Computed values

| compound | symmetry | case | functional | remark | result | expt. |
|---|---|---|---|---|---|---|
| copper gallium oxide (CuGaO2) | R3m | - | MACE-MPA-0 (machine-learned potential) | - | Voigt–Reuss–Hill shear modulus 24.98 GPa; isotropic Young's modulus in the Voigt–Reuss–Hill (VRH) scheme 68.99 GPa; stiffness matrix element C11 188.2 GPa; stiffness matrix element C12 128.9 GPa; stiffness matrix element C13 63.67 GPa; stiffness matrix element C33 89.74 GPa | - |
| YScAlN3 | P3m1 | on the lattice of YScGaN3 | PET-MAD-S 1.6 (machine-learned potential) | - | Voigt–Reuss–Hill shear modulus 100.5 GPa; isotropic Young's modulus in the Voigt–Reuss–Hill (VRH) scheme 251.1 GPa; stiffness matrix element C11 315.5 GPa; stiffness matrix element C12 109.1 GPa; stiffness matrix element C13 66.41 GPa; stiffness matrix element C33 389.6 GPa | - |
| CrMnPt2Cd2 | R3m | - | PET-OMat-S (machine-learned potential) | not the ground state | Voigt–Reuss–Hill shear modulus 16.64 GPa; isotropic Young's modulus in the Voigt–Reuss–Hill (VRH) scheme 47.52 GPa; stiffness matrix element C11 128.8 GPa; stiffness matrix element C12 96.23 GPa; stiffness matrix element C13 102.6 GPa; stiffness matrix element C33 132.6 GPa | - |
| Hf2VN3 | P-3m1 | - | MACE-MPA-0 (machine-learned potential) | - | Voigt–Reuss–Hill shear modulus 124.0 GPa; isotropic Young's modulus in the Voigt–Reuss–Hill (VRH) scheme 321.7 GPa; stiffness matrix element C11 422.4 GPa; stiffness matrix element C12 176.1 GPa; stiffness matrix element C13 192.1 GPa; stiffness matrix element C33 412.3 GPa | - |
| RbCa4AsO3 | P-6m2 | - | MACE-MPA-0 (machine-learned potential) | - | Voigt–Reuss–Hill shear modulus 12.36 GPa; isotropic Young's modulus in the Voigt–Reuss–Hill (VRH) scheme 32.89 GPa; stiffness matrix element C11 85.99 GPa; stiffness matrix element C12 53.98 GPa; stiffness matrix element C13 11.31 GPa; stiffness matrix element C33 29.74 GPa | - |
| 2H-silicon carbide | - | - | GFN1-xTB (tight binding) | - | Voigt–Reuss–Hill shear modulus 132.9 GPa; isotropic Young's modulus in the Voigt–Reuss–Hill (VRH) scheme 327.2 GPa; stiffness matrix element C11 396.6 GPa; stiffness matrix element C12 121.8 GPa; stiffness matrix element C13 80.01 GPa; stiffness matrix element C33 469.4 GPa | SiC (α, P63mc): shear modulus 165 GPa, Young's modulus 410 GPa (ceramic, sintered) |
| fcc Fe | Fm-3m | - | SevenNet-0 (machine-learned potential) | not the ground state | Voigt–Reuss–Hill shear modulus 53.96 GPa; isotropic Young's modulus in the Voigt–Reuss–Hill (VRH) scheme 108.1 GPa; stiffness matrix element C11 48.49 GPa; stiffness matrix element C12 29.98 GPa; stiffness matrix element C44 138.6 GPa; ν (Hill average) 0.002 | Young's modulus 120 GPa (austenite (fcc), 1185 K, dynamic technique), C11 154 GPa (fcc, 1428 K), C12 122 GPa (γ (fcc), single crystal, 1428 K, adiabatic, approximate), C44 77 GPa (γ (fcc), single crystal, 1428 K, adiabatic, approximate); Fe (Im-3m): shear modulus 83 GPa (298 K), Poisson's ratio 0.292 (298 K) |
| YGa2InN4 | P2/m | - | r2SCAN | - | Voigt–Reuss–Hill shear modulus 76.45 GPa; isotropic Young's modulus in the Voigt–Reuss–Hill (VRH) scheme 201.9 GPa; ν (Hill average) 0.321; longitudinal wave velocity of the polycrystalline aggregate 6.345 km s⁻¹; shear sound speed (polycrystalline) 3.260 km s⁻¹ | - |
| KNa2CuO2 | I4mm | - | r2SCAN | - | Voigt–Reuss–Hill shear modulus 7.29 GPa; isotropic Young's modulus in the Voigt–Reuss–Hill (VRH) scheme 20.72 GPa; stiffness matrix element C11 79.64 GPa; stiffness matrix element C12 15.15 GPa; stiffness matrix element C13 36.84 GPa | - |
| Pb2TiReO6 | Fm-3m | - | MACE-MPA-0 (machine-learned potential) | - | Voigt–Reuss–Hill shear modulus 52.70 GPa; isotropic Young's modulus in the Voigt–Reuss–Hill (VRH) scheme 143.1 GPa; stiffness matrix element C11 258.1 GPa; stiffness matrix element C12 122.0 GPa; stiffness matrix element C44 44.38 GPa; ν (Hill average) 0.357 | - |
| AuCu3Sn4 | P2/m | - | MACE-MPA-0 (machine-learned potential) | - | Voigt–Reuss–Hill shear modulus 21.75 GPa; isotropic Young's modulus in the Voigt–Reuss–Hill (VRH) scheme 59.22 GPa; ν (Hill average) 0.361; longitudinal wave velocity of the polycrystalline aggregate 3.390 km s⁻¹; shear sound speed (polycrystalline) 1.580 km s⁻¹; Debye temperature (elastic) 193.4 K | - |
| niobium digermanide (NbGe2) | I4/mmm | - | PET-OMAD-S (machine-learned potential) | - | Voigt–Reuss–Hill shear modulus 94.73 GPa; isotropic Young's modulus in the Voigt–Reuss–Hill (VRH) scheme 231.3 GPa; stiffness matrix element C11 205.8 GPa; stiffness matrix element C12 122.3 GPa; stiffness matrix element C13 75.44 GPa; stiffness matrix element C33 288.2 GPa | - |
| PtCo3CuAl3 | P4mm | - | PET-OMat-S (machine-learned potential) | - | Voigt–Reuss–Hill shear modulus 78.57 GPa; isotropic Young's modulus in the Voigt–Reuss–Hill (VRH) scheme 205.0 GPa; stiffness matrix element C11 230.9 GPa; stiffness matrix element C12 144.6 GPa; stiffness matrix element C13 150.0 GPa; stiffness matrix element C33 223.7 GPa | - |
| SnSi5C6 | P3m1 | - | PET-OMat-S (machine-learned potential) | - | Voigt–Reuss–Hill shear modulus 156.0 GPa; isotropic Young's modulus in the Voigt–Reuss–Hill (VRH) scheme 364.6 GPa; stiffness matrix element C11 397.7 GPa; stiffness matrix element C12 86.86 GPa; stiffness matrix element C13 51.03 GPa; stiffness matrix element C33 477.1 GPa | - |
| aluminum nitride (AlN) | P6_3/mmc | starting from the NiAs-type structure | TPSS | - | Voigt–Reuss–Hill shear modulus 182.0 GPa; isotropic Young's modulus in the Voigt–Reuss–Hill (VRH) scheme 438.3 GPa; ΔE relative to the ZB phase 275.0 meV per atom; ν (Hill average) 0.204; longitudinal wave velocity of the polycrystalline aggregate 11.09 km s⁻¹ | AlN (P63mc): shear modulus 130 GPa, Young's modulus 310 GPa (ceramic, 99.8% purity), Poisson's ratio 0.24 (ceramic), longitudinal speed of sound 10.73 km/s (ceramic, sample density 3.254 g/cm3) |
| aluminum antimonide (AlSb) | - | - | PBEsol | - | Voigt–Reuss–Hill shear modulus 28.73 GPa; isotropic Young's modulus in the Voigt–Reuss–Hill (VRH) scheme 73.18 GPa; energy relative to the I-4m2 phase -166.9 meV per atom | shear modulus 32.5 GPa (isotropic average), Young's modulus 79.4 GPa (zincblende, isotropic polycrystal average) |
| CdZn3Se4 | P-43m | - | PBEsol | - | Voigt–Reuss–Hill shear modulus 23.75 GPa; isotropic Young's modulus in the Voigt–Reuss–Hill (VRH) scheme 63.05 GPa; stiffness matrix element C11 80.39 GPa; stiffness matrix element C12 51.15 GPa; stiffness matrix element C44 32.88 GPa | - |
| K3As | P63/mmc | - | LDA | - | Voigt–Reuss–Hill shear modulus 9.27 GPa; isotropic Young's modulus in the Voigt–Reuss–Hill (VRH) scheme 23.85 GPa; stiffness matrix element C11 34.59 GPa; stiffness matrix element C12 16.33 GPa; stiffness matrix element C13 6.47 GPa; stiffness matrix element C33 40.10 GPa | - |
| InBPSb | P3m1 | - | PET-MAD-S 1.6 (machine-learned potential) | - | Voigt–Reuss–Hill shear modulus 42.09 GPa; isotropic Young's modulus in the Voigt–Reuss–Hill (VRH) scheme 106.7 GPa; stiffness matrix element C11 140.8 GPa; stiffness matrix element C12 46.36 GPa; stiffness matrix element C13 30.76 GPa; stiffness matrix element C33 196.3 GPa | - |
| CsW2N6 | Fd-3m | - | PET-OMAD-S (machine-learned potential) | - | Voigt–Reuss–Hill shear modulus 31.61 GPa; isotropic Young's modulus in the Voigt–Reuss–Hill (VRH) scheme 84.54 GPa; stiffness matrix element C11 118.3 GPa; stiffness matrix element C12 70.59 GPa; stiffness matrix element C44 38.19 GPa | - |
| Al3PAsSb | Cm | - | PET-OMat-S (machine-learned potential) | - | Voigt–Reuss–Hill shear modulus 37.13 GPa; isotropic Young's modulus in the Voigt–Reuss–Hill (VRH) scheme 93.38 GPa; ν (Hill average) 0.258; empirical-model Hv 5.606 GPa; longitudinal wave velocity of the polycrystalline aggregate 5.719 km s⁻¹; shear sound speed (polycrystalline) 3.268 km s⁻¹ | - |
| CaMgTe4 | P21/c | - | PET-OMAD-S (machine-learned potential) | - | Voigt–Reuss–Hill shear modulus 13.22 GPa; isotropic Young's modulus in the Voigt–Reuss–Hill (VRH) scheme 35.25 GPa | - |
| Cd3Hg3S4Se2 | Cm | - | SevenNet-0 (machine-learned potential) | - | Voigt–Reuss–Hill shear modulus 12.83 GPa; isotropic Young's modulus in the Voigt–Reuss–Hill (VRH) scheme 35.30 GPa | - |
| MgZnS2 | P4/mmm | - | PBE | - | Voigt–Reuss–Hill shear modulus 48.13 GPa; isotropic Young's modulus in the Voigt–Reuss–Hill (VRH) scheme 120.1 GPa; stiffness matrix element C11 147.0 GPa; stiffness matrix element C12 39.36 GPa; stiffness matrix element C13 51.44 GPa; stiffness matrix element C33 136.0 GPa | - |
| yttrium bromide (YBr3) | Pm-3m | - | r2SCAN | - | Voigt–Reuss–Hill shear modulus 15.34 GPa; isotropic Young's modulus in the Voigt–Reuss–Hill (VRH) scheme 39.68 GPa; stiffness matrix element C11 82.79 GPa; stiffness matrix element C12 6.59 GPa; stiffness matrix element C44 7.44 GPa | - |
| As2Sb2SeTe5 | Cm | - | PET-OMAD-S (machine-learned potential) | - | Voigt–Reuss–Hill shear modulus 18.42 GPa; isotropic Young's modulus in the Voigt–Reuss–Hill (VRH) scheme 47.70 GPa | - |
| HfV3O8 | Pmmm | - | PET-OMat-S (machine-learned potential) | - | Voigt–Reuss–Hill shear modulus 105.1 GPa; isotropic Young's modulus in the Voigt–Reuss–Hill (VRH) scheme 272.0 GPa; ν (Hill average) 0.294; longitudinal wave velocity of the polycrystalline aggregate 7.882 km s⁻¹; shear sound speed (polycrystalline) 4.255 km s⁻¹; Debye temperature (elastic) 636.7 K | - |
| wurtzite CdS | P63mc | - | AM05 | - | Voigt–Reuss–Hill shear modulus 18.47 GPa; isotropic Young's modulus in the Voigt–Reuss–Hill (VRH) scheme 50.16 GPa; stiffness matrix element C11 85.06 GPa; stiffness matrix element C12 49.30 GPa; stiffness matrix element C13 41.59 GPa | shear modulus 15 GPa, Young's modulus 42 GPa (hexagonal, polycrystal, 293 K), C11 81.6 GPa (hexagonal, single crystal), C12 52.12 GPa (quoted from Bolef et al.), C13 45.67 GPa (B4 (α-ZnS type), 300 K) |
| Co3Cu3Al2 | R-3m | - | SevenNet-l3i5 (machine-learned potential) | - | Voigt–Reuss–Hill shear modulus 39.98 GPa; isotropic Young's modulus in the Voigt–Reuss–Hill (VRH) scheme 111.6 GPa; stiffness matrix element C11 299.7 GPa; stiffness matrix element C12 145.6 GPa; stiffness matrix element C13 98.41 GPa; stiffness matrix element C33 316.6 GPa | - |
| BiGa2N3 | Imm2 | - | MACE-MPA-0+D3(BJ) (machine-learned potential) | doubtful: the cell is unstable against strain in DFT | Voigt–Reuss–Hill shear modulus 41.73 GPa; isotropic Young's modulus in the Voigt–Reuss–Hill (VRH) scheme 113.3 GPa; ν (Hill average) 0.358; longitudinal wave velocity of the polycrystalline aggregate 4.915 km s⁻¹; shear sound speed (polycrystalline) 2.311 km s⁻¹; Debye temperature (elastic) 322.6 K | - |
| InGaBi2 | R-3m | - | PET-MAD-S 1.6 (machine-learned potential) | - | Voigt–Reuss–Hill shear modulus 16.16 GPa; isotropic Young's modulus in the Voigt–Reuss–Hill (VRH) scheme 43.32 GPa; stiffness matrix element C11 66.29 GPa; stiffness matrix element C12 30.44 GPa; stiffness matrix element C13 39.78 GPa; stiffness matrix element C33 55.09 GPa | - |
| Rb4SnS4 | P-43m | - | PET-MAD-S 1.6 (machine-learned potential) | - | Voigt–Reuss–Hill shear modulus 10.70 GPa; isotropic Young's modulus in the Voigt–Reuss–Hill (VRH) scheme 26.56 GPa; stiffness matrix element C11 37.91 GPa; stiffness matrix element C12 6.70 GPa; stiffness matrix element C44 8.28 GPa | - |